Calculated properties

compound, space group, system, expt., theory, remark, result
2H-SnS2, P-3m1, -1.6% biaxial strain in the (0001) plane, -, r²SCAN+D3(BJ), -, E_strain 6.428 meV atom⁻¹; average in-plane stress (σ_xx + σ_yy)/2 (tensile > 0) -2.799 GPa
MnCdPI, #8, "+2% biaxial strain in the (001) plane, other dimensions held", -, PBEsol, -, net magnetization 0.00 μB per atom
TaCuS3, #38, -, "TaCuS3 (Pnma): optical gap 1.0 eV (roughly, at an unstated temperature, by diffuse reflectance, on a powder)", LAK, -, theoretical bandgap energy 0.00 eV
ReTe2, -, sheet, -, LDA, -, DOS near E_F (about ±0.2 eV) 0.793 states/eV per atom
Se, P3121, +1.2% shear strain between [0001] and [11-20], "unstrained Se (trigonal, P3121): highest zone-centre phonon 29.5 meV (A1 mode, Raman)", PBE+D3(BJ), without LO-TO splitting, highest Γ-point phonon frequency 203 1/cm
CoZrAs, #216, -, -, PBE, -, ε(0) 27.4
Mg6CdZnO8, P2/m, +0.5% biaxial strain in the (010) plane, -, r2SCAN, -, theoretical bandgap energy 3.39 eV
ordered Ge0.25Si0.75O2, #12, "+2% uniaxial strain along [001], other dimensions held", -, r2SCAN, -, electron effective mass 0.46 m₀